{"formula": "CoCu2In2", "sg": "P3m1", "case": "at 8 GPa", "xc": "DFT (r2SCAN)", "remark": "doubtful", "maximum local spin moment [Bohr magnetons]": 1.432}
{"formula": "GeVTe3", "sg": "R-3", "xc": "r²SCAN+rVV10", "maximum local spin moment [Bohr magnetons]": 2.095}
{"formula": "Mg5VO6", "sg": "C2/m", "xc": "vdW-DF2", "maximum local spin moment [Bohr magnetons]": 2.580}
{"formula": "Sr2RuGaO6", "sg": "Fm-3m", "xc": "DFT (r2SCAN)", "remark": "not the ground state", "maximum local spin moment [Bohr magnetons]": 1.734}
{"formula": "ZrVI6", "sg": "P-31m", "case": "at 2 GPa", "xc": "HSE06+D3(BJ)", "remark": "not the ground state", "maximum local spin moment [Bohr magnetons]": 2.545}
{"formula": "Mn3HgTe4", "sg": "P1", "case": "+3% uniaxial strain along [010]", "xc": "PBEsol+U", "maximum local spin moment [Bohr magnetons]": 4.571}
{"formula": "CaNi4O8", "sg": "R-3m", "case": "+1.5% biaxial strain in the (0001) plane", "xc": "r²SCAN+SOC", "maximum local spin moment [Bohr magnetons]": 1.654, "highest atom-resolved orbital moment m_L in absolute value [Bohr magnetons]": 0.079}
{"formula": "VSSe", "sg": "P3m1", "case": "on the lattice of HfSSe", "xc": "HISS", "maximum local spin moment [Bohr magnetons]": 1.806}
{"formula": "Cs2NaFeCl6 double perovskite", "sg": "Fm-3m", "case": "+2.25% shear strain between [001] and [110]", "experiment": "unstrained Cs2NaFeCl6 (Fm-3m): ordered moment 3.4 μB (for Fe, 1.5 K, neutron powder diffraction)", "xc": "B1WC", "maximum local spin moment [Bohr magnetons]": 4.025, "strain-induced change in total energy [meV atom⁻¹]": 0.574, "tangential stress [GPa]": 0.264}
{"formula": "NdHI2", "sg": "P63/mmc", "case": "on the lattice of LaHI2", "xc": "rVV10+SOC", "maximum local spin moment [Bohr magnetons]": 2.889, "highest atom-resolved orbital moment m_L in absolute value [Bohr magnetons]": 0.790}
{"formula": "CuNiGe3O8", "sg": "Cm", "case": "-2.25% biaxial strain in the (100) plane", "xc": "DFT (r2SCAN)", "maximum local spin moment [Bohr magnetons]": 1.673, "avg. in-plane stress (+ = tension) [GPa]": -10.57}
{"formula": "SrVP2O8", "sg": "C2/m", "xc": "rVV10", "maximum local spin moment [Bohr magnetons]": 0.951}
{"formula": "hexagonal Gd2O2S", "sg": "P-3m1", "experiment": "ordered moment 6.78 μB (powder, for Gd, 1.8 K, magnetisation plateau above 12 T)", "xc": "mBEEF", "maximum local spin moment [Bohr magnetons]": 6.828}
{"formula": "NaIrF6", "sg": "R-3m", "xc": "LAK", "maximum local spin moment [Bohr magnetons]": 1.389}
{"formula": "NaNiCl3", "sg": "R-3", "xc": "hybrid DFT (HSE06)", "maximum local spin moment [Bohr magnetons]": 1.709}
{"formula": "TiMnRhSn", "sg": "F-43m", "case": "on the lattice of TiMnRhGe", "xc": "optB88-vdW", "maximum local spin moment [Bohr magnetons]": 0.000}
{"formula": "LiPr2O3H", "sg": "Immm", "xc": "mBEEF", "maximum local spin moment [Bohr magnetons]": 1.903}
{"formula": "NiSnF6", "sg": "R-3", "case": "at 2.5 GPa", "xc": "MS-PBEl", "maximum local spin moment [Bohr magnetons]": 1.777}
{"formula": "Rb4IrO4", "sg": "C2/m", "case": "on the lattice of Cs4IrO4", "xc": "DFT (r2SCAN)", "maximum local spin moment [Bohr magnetons]": 1.387}
{"formula": "MnNb2O6", "sg": "C2/m", "xc": "AM05+U", "maximum local spin moment [Bohr magnetons]": 4.631}
{"formula": "Ti2CoSi", "sg": "F-43m", "xc": "hybrid DFT (HSE06)", "remark": "doubtful", "maximum local spin moment [Bohr magnetons]": 1.738}
{"formula": "MnHgS2", "sg": "P3m1", "xc": "DFT (r2SCAN)", "maximum local spin moment [Bohr magnetons]": 4.456}
{"formula": "SrMn2Sb2", "sg": "P-3m1", "case": "-2% biaxial strain in the (0001) plane", "xc": "HISS", "remark": "not the ground state; doubtful: it relaxed to a cell whose proportions differ from the given one's by over 8%", "maximum local spin moment [Bohr magnetons]": 4.721, "strain-induced change in total energy [meV atom⁻¹]": 7.710, "avg. in-plane stress (+ = tension) [GPa]": -2.150}
{"formula": "SrCuO6I", "sg": "P312", "case": "+1.5% uniaxial strain along [1-100]", "xc": "DFT-PBEsol", "maximum local spin moment [Bohr magnetons]": 0.911}
{"formula": "TbSCl", "sg": "P4/nmm", "xc": "DFT-PBEsol", "maximum local spin moment [Bohr magnetons]": 5.771}
{"formula": "TiReSeTe3", "sg": "P3m1", "xc": "LDA (VWN)", "remark": "doubtful", "maximum local spin moment [Bohr magnetons]": 0.000}
{"formula": "Pb2Mn2S3Te", "sg": "Pm", "xc": "DFT-PBEsol", "maximum local spin moment [Bohr magnetons]": 3.763}
{"formula": "SrTiF5", "sg": "C2/c", "xc": "hybrid DFT (HSE06)", "maximum local spin moment [Bohr magnetons]": 0.764}
{"formula": "MnGa2Se4", "sg": "I-4", "case": "-3.6% biaxial strain in the (001) plane", "experiment": "unstrained MnGa2Se4 (I-4): ordered moment 4.8 μB (for Mn, neutron powder diffraction at 4.2 and 3 K)", "xc": "PBEsol+SOC", "maximum local spin moment [Bohr magnetons]": 4.212, "highest atom-resolved orbital moment m_L in absolute value [Bohr magnetons]": 0.014}
{"formula": "Ni2GeO4", "sg": "Fd-3m", "case": "-1% biaxial strain in the (001) plane", "experiment": "unstrained Ni2GeO4 (spinel, Fd-3m): ordered moment 2.2 μB (for Ni, neutron diffraction)", "xc": "optB86b-vdW", "maximum local spin moment [Bohr magnetons]": 1.549}
{"formula": "Fr2MnI2Cl4", "sg": "I4/mmm", "case": "+1% biaxial strain in the (001) plane", "xc": "HSEsol", "maximum local spin moment [Bohr magnetons]": 3.662, "strain-induced change in total energy [meV atom⁻¹]": -36.95, "avg. in-plane stress (+ = tension) [GPa]": 0.321}
{"formula": "AgCuF6", "sg": "P312", "case": "+2.4% shear strain between [11-20] and [1-100]", "xc": "DFT (r2SCAN)", "maximum local spin moment [Bohr magnetons]": 1.058, "strain-induced change in total energy [meV atom⁻¹]": 0.611, "tangential stress [GPa]": 0.683}